Computed values

Q: What does HSE06 give for FeB-type TiSi (space group Pnma) (+1% biaxial strain in the (001) plane)?
A: The volume is 14.8 A^3/atom.

Q: What does PET-MAD-S 1.6+D3(BJ) (machine-learned potential) give for Cs3At2IBr3Cl3 (space group Cm)?
A: The volume is 38.3 A^3/atom.

Task: estimate the r2SCAN+SOC result for rhombohedral Au5In intermetallic (space group R32).
Answer: volume 17.9 A^3/atom

Q: What does r²SCAN give for monoclinic zirconium niobium titanium silicide (Zr2NbTiSi4) (space group Pm)?
A: The volume is 16.4 A^3/atom.

Task: estimate the r²SCAN result for hexagonal HfS (hafnium monosulfide) (space group P63/mmc).
Answer: volume 17.0 A^3/atom

Q: What does vdW-DF-cx give for TiRh2Al3 (space group P4/mmm)?
A: The volume is 14.2 A^3/atom.

Task: estimate the PBEsol result for orthorhombic Al4PAsSb2 (space group Pmm2).
Answer: volume 25.2 A^3/atom

Task: estimate the PET-MAD-S 1.6+D3(BJ) (machine-learned potential) result for delafossite silver aluminium oxide (space group R-3m) (-1.6% biaxial strain parallel to (0001)).
Answer: volume 10.6 A^3/atom
When unstrained AgAlO2 (P63/mmc) is measured, the volume is 11.09 Å³/atom (diffraction).

Q: What does HSE06 give for cubic Li3Ga intermetallic (space group Fm-3m) (-1.2% biaxial strain parallel to (110))?
A: The volume is 15.7 A^3/atom.

Q: What does HSE06 give for TaV2Ga (space group P4/mmm)?
A: The volume is 14.6 A^3/atom.

Q: What does r²SCAN give for monoclinic InGa4AlNAs5 (space group Cm)?
A: The volume is 21.4 A^3/atom.

Task: estimate the MACE-MPA-0 (machine-learned potential) result for Sc6Lu2InS3 (space group C2/m).
Answer: volume 22.2 A^3/atom

Task: estimate the PBEsol result for cubic ErMnCo4 intermetallic (space group F-43m).
Answer: volume 13.1 A^3/atom

Q: What does PBEsol give for monoclinic Cu2CdSiTe3Se (space group Cm)?
A: The volume is 25.9 A^3/atom.

Q: What does HSE06 give for tetragonal beryllium magnesium cadmium selenide (Be2MgCdSe4) (space group I-4)?
A: The volume is 21.7 A^3/atom.

Q: What does HSE06 give for trigonal rubidium lithium iridium bromide (Rb2LiIrBr6) (space group P-3m1) (-2.4% biaxial strain parallel to (11-20))?
A: The volume is 30.5 A^3/atom.